Formula  Space group  Case  Theory  Remark  Result  lab value
ordered W0.5Mo0.5O2  Cmmm, no. 65  -  DFT-LDA  -  enthalpy of formation -2.39 eV/atom  -
ordered Ge1.5Si1.5N4  R-3m, no. 166  uniaxially strained by -2.4% along [0001]  r²SCAN  -  calculated E_g (direct) 3.252 eV  -
Hf2 N2 S1  P-3m1, no. 164  -  GGA-PBE  -  V/N 14.5 Å^3/atom  -
ordered Si0.5Ge0.5  R-3m, no. 166  -  DFT-LDA  -  V/N 20.9 Å^3/atom  -
ordered Sc0.5In0.5N  C2/m, no. 12  shear strain of +2.25% between the [100] and [010] directions  GGA-PBE  -  calculated energy gap 1.29 eV  -
CdZnTi2O6  R3  +0.5% biaxial strain in the (0001) plane  GGA-PBEsol  -  strain energy 0.543 meV atom⁻¹; mean biaxial stress (tension positive) 1.865 GPa  -
La2 Ni1 S6 Ti1  Fm-3m, no. 225  -  r²SCAN  -  calculated energy gap 0.00 eV  -
Al3P2As  P3m1  -0.5% uniaxial strain along [0001]  TPSS  -  calculated energy gap 1.67 eV  -
PbNbCSn  P3m1  -  PBE+SOC  -  calculated energy gap 0.00 eV  -
rutile IrO2  -  -  TPSS  doubtful: it includes the strain energy of another functional's geometry  enthalpy of formation -0.75 eV/atom  formation enthalpy -241.5 kJ/mol (298 K)
Al1 C2 Ta3  P6_3/mmc, no. 194  -  PET-OMat-S (machine-learned potential)  -  V/N 13.4 Å^3/atom  volume 13.32 Å³/atom (293 K, diffraction)
B1 LiCl  -  (110) in-plane biaxial strain of +4.5%, no out-of-plane cell relaxation  r²SCAN  doubtful  hole conductivity effective mass (directional harmonic mean) 1.212 m₀  -
PbHgSeTe  R3m  -  revTPSS  -  hole conductivity effective mass (directional harmonic mean) 0.723 m₀  -
VWSe4  Cmmm  -  DFT-LDA  -  magnetization M 0.05 μB/atom  -
GaSbAs2  P-4m2  -  DFT-LDA  -  average DOS within approximately ±0.2 eV of the Fermi level 0.489 states/eV per atom; average Fermi velocity 5.433 10⁵ m/s  -
AlB2-type ScB2  P6/mmm  -  LAK  -  average DOS within approximately ±0.2 eV of the Fermi level 0.273 states/eV per atom; average Fermi velocity 6.392 10⁵ m/s  -